{"compound": "Ag2HgGeSe2S2", "space_group": "#7", "method": "DFT (r2SCAN)", "atomic volume [Å³ per atom]": 24.8}
{"compound": "KNaSr3Ir8Si8", "space_group": "I4mm", "method": "DFT (r2SCAN)", "atomic volume [Å³ per atom]": 19.0}
{"compound": "ZrSnO3", "space_group": "#148", "method": "r2SCAN+rVV10", "atomic volume [Å³ per atom]": 17.2}
{"compound": "TlAl7Cr8Sb8O48", "space_group": "Cmm2", "method": "DFT (r2SCAN)", "atomic volume [Å³ per atom]": 10.2}
{"compound": "Cu2MgSiTe4", "space_group": "#121", "method": "r2SCAN+rVV10", "atomic volume [Å³ per atom]": 27.4}
{"compound": "ZrPb", "space_group": "Cmcm", "method": "DFT (r2SCAN)", "atomic volume [Å³ per atom]": 24.4}
{"compound": "Mg4TeSe2S", "space_group": "#25", "method": "r2SCAN+rVV10", "atomic volume [Å³ per atom]": 26.7}
{"compound": "TlGa3As4", "space_group": "I-42m", "method": "r2SCAN+rVV10", "atomic volume [Å³ per atom]": 24.2}
{"compound": "TiNb2Co2NiSi3", "space_group": "#156", "method": "DFT (r2SCAN)", "atomic volume [Å³ per atom]": 14.5}
{"compound": "Rb4NaLa2TaO8", "space_group": "#64", "method": "r2SCAN+rVV10", "atomic volume [Å³ per atom]": 17.3}
{"compound": "Ca3TeSeS", "space_group": "P3m1", "method": "r2SCAN+rVV10", "atomic volume [Å³ per atom]": 26.7}
{"compound": "Nd2MgZnSb2O2", "space_group": "P-4m2", "method": "hybrid DFT (HSE06)", "atomic volume [Å³ per atom]": 21.4}
{"compound": "ScAlZr2N2", "space_group": "#194", "method": "DFT (r2SCAN)", "atomic volume [Å³ per atom]": 14.7}
{"compound": "β-Li2SnO3", "method": "DFT (r2SCAN)", "atomic volume [Å³ per atom]": 9.9}
{"compound": "Mg8Ni15RhO24", "space_group": "#8", "method": "r2SCAN+U", "atomic volume [Å³ per atom]": 9.3}
{"compound": "ZrFeP", "space_group": "#62", "method": "DFT (r2SCAN)", "atomic volume [Å³ per atom]": 14.5}
{"compound": "SrY3Si4", "space_group": "#59", "method": "DFT-PBEsol", "atomic volume [Å³ per atom]": 22.3}
{"compound": "Mo3Ni11C2", "space_group": "#65", "method": "DFT (r2SCAN)", "atomic volume [Å³ per atom]": 11.1}
{"compound": "Sc2FeCo5Si2", "space_group": "#127", "method": "DFT (r2SCAN)", "atomic volume [Å³ per atom]": 13.1}
{"compound": "Nb2O5", "space_group": "#12", "method": "r2SCAN+rVV10", "atomic volume [Å³ per atom]": 15.5, "lab value": "Nb2O5 (C2/c): volume 11.91 Å³/atom (diffraction)"}
{"compound": "Cu29Be3Ge4", "space_group": "#157", "method": "DFT (r2SCAN)", "atomic volume [Å³ per atom]": 11.6}
{"compound": "NiPdP4", "space_group": "#13", "method": "r2SCAN+rVV10", "atomic volume [Å³ per atom]": 15.6}
{"compound": "HfTi2N3", "space_group": "#62", "method": "DFT (r2SCAN)", "atomic volume [Å³ per atom]": 10.3}
{"compound": "Mg4NiO5", "space_group": "Fdd2", "method": "r2SCAN+U", "atomic volume [Å³ per atom]": 9.5}
{"compound": "Sr16Bi8Sc6InIrO48", "space_group": "#2", "method": "r2SCANh", "atomic volume [Å³ per atom]": 13.7}
{"compound": "BaLa4Cu4Au", "space_group": "Cmcm", "method": "DFT-PBEsol", "atomic volume [Å³ per atom]": 25.3}
{"compound": "NdNiAl", "space_group": "P-62m", "method": "DFT (r2SCAN)", "atomic volume [Å³ per atom]": 19.3}
{"compound": "Hf15Pb6C10", "space_group": "#164", "method": "DFT (r2SCAN)", "atomic volume [Å³ per atom]": 16.8}
{"compound": "fcc Pt", "system": "without spin polarization", "method": "DFT (r2SCAN)", "atomic volume [Å³ per atom]": 15.3, "lab value": "Pt (Fm-3m): volume 15.09 Å³/atom (diffraction)"}
{"compound": "NbSbS4", "space_group": "#35", "method": "r2SCAN+rVV10", "atomic volume [Å³ per atom]": 25.9}
{"compound": "Ho2Ni2Pb", "space_group": "#65", "method": "DFT (r2SCAN)", "atomic volume [Å³ per atom]": 20.3}
{"compound": "ordered CdSe0.2S0.8", "space_group": "#160", "method": "r2SCAN+rVV10", "atomic volume [Å³ per atom]": 25.7}